PBE+D3(BJ) run on Ge1 O4 Si1 (P2_1, no. 4), neutral Ge-on-Si antisite defect (GeSi), 24 atoms per supercell, pure elements as reference (remark: doubtful: it includes the strain energy of another functional's geometry) finished: formation energy = 3.60 eV
MACE-MPA-0 (machine-learned potential) run on W3Mn (R-3m) finished: lowest optical phonon at the zone centre (negative if imaginary) = 101.3 cm⁻¹
GGA-PBEsol run on Ge1 Si1 (P3m1, no. 156), Al-for-Si substitution (AlSi) (site 2 of 6), 1 out of 18 finished: lattice constant a = 3.941 Å, lattice constant c = 19.26 Å, mean distance from the doped site to its 4 nearest neighbours = 2.449 Å, change in volume per atom = 0.696 %
PW91 run on As1 Nb2 P1(010) slab (Imm2, no. 44), d_slab = 3.4 Å finished: electron affinity = 4.85 eV
HSE06 hybrid DFT run on BiSbSeTe2 (P1), neutral Te vacancy (site 4 of 4), 30-atom cell finished: calculated widest gap near the Fermi level = 0.503 eV, calculated gap between filled and empty levels = 0.503 eV
GGA-PBEsol run on Ba1 Hf1 O6 Sr1 Ti1 (I-4, no. 82) finished: mean electronic relative permittivity = 5.402, long-wavelength refractive index (mean over directions) = 2.324, birefringence (extraordinary less ordinary index) = 0.006
GGA-PBEsol run on C1 In4 N3 (Pm-3m, no. 221), neutral C monovacancy (VC), periodic cell with 32 atoms finished: mean outward shift of the defect site's first shell of neighbours = 0.112 Å, largest shift of a host atom = 0.112 Å
PBE+D3(BJ) run on HfPtTe4 (C2/m) finished: density = 8.943 g/cm³, mean distance to the nearest neighbour = 2.765 Å, lattice constant a = 14.08 Å, lattice constant b = 3.945 Å, lattice constant c = 6.584 Å, β of the conventional cell = 116.1 °
DFT-LDA run on Mg1 S1 Se1 Zn1(11-20) slab (P3m1, no. 156), d_slab = 16.1 Å (remark: doubtful: it includes the strain energy of another functional's geometry) finished: surface energy = 0.43 J/m2
GGA-PBEsol run on O4 Sn1 W1 (I4_1md, no. 109) finished: volume = 12.4 Å³/atom; vs measured: O4 Sn1 W1 (Pnna): volume = 13.65 Å³/atom (diffraction)
GGA-PBE run on Ge1 Si1 W1 (Cm, no. 8), Ga-for-Ge substitution (GaGe) (site 2 of 5), 1 out of 15 finished: density of states within about 0.4 eV of the Fermi level = 0.219 states/eV per atom
revTPSS run on Cs1 K1 Se1(110) slab (F-43m, no. 216), d_slab = 14.2 Å finished: electron affinity = 1.36 eV